DFT results

HSE06@PBE gives BeSe₃Zn₂ (#119) a theoretical direct band gap of 3.058 eV.
GGA-PBEsol predicts that hexagonal close-packed osmium (at 3 GPa) has a density of states within about 0.2 eV of the Fermi energy of 0.567 states/eV per atom, an avg. Fermi velocity vF of 8.054 10⁵ m/s, a directionally averaged bare plasma frequency of 8.637 eV, an ωp (basal plane) of 8.138 eV, an intraband plasma frequency ωp (E ∥ c) of 9.556 eV and an orientationally averaged ρλ figure of merit of 5.476 10⁻¹⁶ Ω m².
r2SCAN+rVV10 predicts that B2NP (Amm2) (-3% uniaxial strain along [100]) has a volume per atom of 10.3 A^3/atom.
WC predicts that face-centered cubic silver (ε_biax = -3% in the (001) plane, all other strains zero) has a theoretical energy band gap of 0.00 eV. As measured, unstrained Ag (Fm-3m) has a band gap of 0 eV (a metal, no gap).
rSCAN predicts that AlN₂Y (#156) (+1% equibiaxial strain in (0001)) (remark: doubtful) has a hole effective mass (harmonic mean over directions) of 2.782 m₀.
r²SCAN predicts that zincblende zinc oxide (+2.4% equibiaxial strain in (001)) has a theoretical direct band gap of 1.054 eV. Experiment gives unstrained ZnO (zinc blende, F-43m) a band gap of 3.27 eV.
MACE-MPA-0 (machine-learned potential) predicts that MoRu (#164) has a formation energy from the elements of 0.12 eV atom⁻¹.
GGA-PBEsol gives hcp rhenium (#194) an avg. Fermi velocity vF of 5.568 10⁵ m/s, a G_VRH of 187.2 GPa, an isotropic Young's modulus in the Voigt–Reuss–Hill (VRH) scheme of 485.9 GPa, a C11 of 663.4 GPa, a C12 of 303.4 GPa and a C13 of 241.5 GPa. Experimentally, it has a shear modulus of 178 GPa (hexagonal), a Young's modulus of 460 GPa (hcp, 293 K, in tension), a C11 of 613 GPa (hcp, single crystal), a C12 of 273 GPa (hcp) and a C13 of 195.9 GPa (hexagonal, single crystal, 293 K, ultrasonic).
MACE-MPA-0 (machine-learned potential) gives Ti2RuC (P63/mmc) a G_VRH of 48.05 GPa, an isotropic Young's modulus in the Voigt–Reuss–Hill (VRH) scheme of 132.6 GPa, a C11 of 313.4 GPa, a C12 of 136.3 GPa, a C13 of 112.1 GPa and a C33 of 301.0 GPa.
WC predicts that AuGa2 (Fm-3m) has a volume per atom of 19.3 A^3/atom. Experiment gives it a volume of 18.57 Å³/atom (diffraction).
r²SCAN gives C54 titanium disilicide (-1% equibiaxial strain in (001)) a volume per atom of 13.7 A^3/atom. In the lab, unstrained TiSi2 (Fddd) shows a volume of 14.14 Å³/atom (diffraction).
PET-MAD-S 1.6 (machine-learned potential) gives ε-iron monosilicide (#198) a volume per atom of 10.7 A^3/atom.
GGA-PBEsol predicts that AgAuPd₂Sn (#156) (same cell size and shape as Pd₂AuInSn) has a density of states within about 0.2 eV of the Fermi energy of 0.417 states/eV per atom, a directionally averaged bare plasma frequency of 6.056 eV, an ωp (basal plane) of 6.470 eV, an intraband plasma frequency ωp (E ∥ c) of 5.126 eV, an orientationally averaged ρλ figure of merit of 11.23 10⁻¹⁶ Ω m² and a bulk resistivity × MFP, basal plane of 10.10 10⁻¹⁶ Ω m².
r²SCAN gives NbTa (#129) a volume per atom of 18.0 A^3/atom.
MACE-MPA-0 (machine-learned potential) predicts that AlCuTi₂ (#123) has a volume per atom of 15.3 A^3/atom.
rSCAN gives zinc telluride (ZnTe) (#216) (-1% equibiaxial strain in (110)) a hole effective mass (harmonic mean over directions) of 0.228 m₀, a total energy per atom referenced to zero strain of 2.152 meV atom⁻¹ and a ⟨σ∥⟩ (tension positive) of -1.033 GPa. In experiments on unstrained ZnTe (F-43m), the hole mass is 0.68 m_e.